DFT results

| Formula | Symmetry | System | Method | Remark | Top optical phonon [cm⁻¹] | measured |
|---|---|---|---|---|---|---|
| SnGeO4 | Cmmm | - | hybrid DFT (HSE06) | without LO-TO splitting | 821 | - |
| Mo1 Ni1 Ti1 | Fmmm | - | SevenNet-l3i5 (machine-learned potential) | doubtful: it relaxed to a cell whose proportions differ from the given one's by over 8%; without LO-TO splitting | 337 | - |
| Al4 In1 Sb5 | R3m | - | DFT (r2SCAN) | without LO-TO splitting | 328 | - |
| Au4 Sc1 Sn1 | P6/mmm | - | hybrid DFT (HSE06) | without LO-TO splitting | 235 | - |
| Ge1 Hf1 Mn2 N4 | Cm | - | DFT (r2SCAN) | not the ground state; without LO-TO splitting | 834 | - |
| Br6 Pd1 Se2 | P-1 | - | HSE06+D3 | without LO-TO splitting | 291 | - |
| L10 MnPd | - | - | PET-OMat-S (machine-learned potential) | not the ground state; without LO-TO splitting | 203 | - |
| C1 Sn3 | R-3m | - | PET-OMat-S (machine-learned potential) | without LO-TO splitting | 575 | - |
| InAl3AsSb3 | Cm | - | hybrid DFT (HSE06) | without LO-TO splitting | 349 | - |
| Ba2 O6 Tl1 V1 | I4/m | - | DFT-PBEsol | without LO-TO splitting | 734 | - |
| Ag1 La2 Rh2 | P2/m | - | DFT (r2SCAN) | without LO-TO splitting | 163 | - |
| Al2 O5 Zr1 | Cmcm | (001) plane strained biaxially by +0.5% | DFT (r2SCAN) | without LO-TO splitting | 853 | - |
| Cu2 Mg3 Rh1 | P4/mmm | - | PET-OMAD-S (machine-learned potential) | without LO-TO splitting | 317 | - |
| Ba2 Mn1 O6 Te1 | Fm-3m | - | DFT-PBEsol | not the ground state; without LO-TO splitting | 565 | - |
| Al1 Ca1 H6 Na1 | F-43m | - | DFT (r2SCAN) | without LO-TO splitting | 1621 | - |
| Al1 Pt3 | Pm-3m | -2.25% uniaxial deformation along [111] | MEAM (force field) | without LO-TO splitting | 385 | - |
| Te8 Tl3 Y3 Zr1 | R-3m | - | DFT (r2SCAN) | without LO-TO splitting | 185 | - |
| Pb4 S2 Se1 Te1 | Cm | - | DFT (r2SCAN) | without LO-TO splitting | 194 | - |
| hexagonal VB<sub>2</sub> | - | +1.5% uniaxial deformation along [0001] | N12 | without LO-TO splitting | 934 | - |
| Zr3W2 | I4/mmm | on the lattice of Ta3W2 | DFT-PBEsol | without LO-TO splitting | 241 | - |
| Br6 Sn1 Sr1 | Fm-3m | - | SevenNet-0 (machine-learned potential) | without LO-TO splitting | 183 | - |
| Cu1 Ge2 Pd1 Sc1 | I-4m2 | (001) plane strained biaxially by -1.2% | hybrid DFT (HSE06) | without LO-TO splitting | 309 | - |
| Co2 P2 Zr1 | P-3m1 | +3% uniaxial deformation along [11-20] | DFT-PBEsol | without LO-TO splitting | 410 | - |
| CaLaCoCu | Amm2 | - | DFT (r2SCAN) | without LO-TO splitting | 189 | - |
| F6 W1 Y1 | Fm-3m | - | DFT (r2SCAN) | without LO-TO splitting | 605 | - |
| Co1 Mo1 | P4/mmm | (001) plane strained biaxially by +1% | DFT (r2SCAN) | without LO-TO splitting | 234 | - |
| C2 Cd1 N2 S2 | P2<sub>1</sub>/c | - | r2SCAN+D3(BJ) | without LO-TO splitting | 2174 | - |
| rutile GeO2 | P42/mnm | - | DFT (r2SCAN) | without LO-TO splitting | 855 | highest zone-centre phonon 873 cm⁻¹ (rutile-type, 300 K, micro-Raman spectroscopy) |
| rhombohedral Sb | R-3m | - | DFT-PBEsol | without LO-TO splitting | 140 | highest zone-centre phonon 155.8 cm⁻¹ (single crystal, 7 K, femtosecond pump-probe reflectivity) |
| Ni1 Rh2 V1 | P4/mmm | - | hybrid DFT (HSE06) | without LO-TO splitting | 273 | - |
| Cu1 Pd2 Sn4 | R-3m | (10-10) plane strained biaxially by -0.8% | MACE-MPA-0 (machine-learned potential) | without LO-TO splitting | 196 | - |
| GaAl3N4 | C2/m | -1% biaxial strain in the (001) plane | DFT (r2SCAN) | without LO-TO splitting | 765 | - |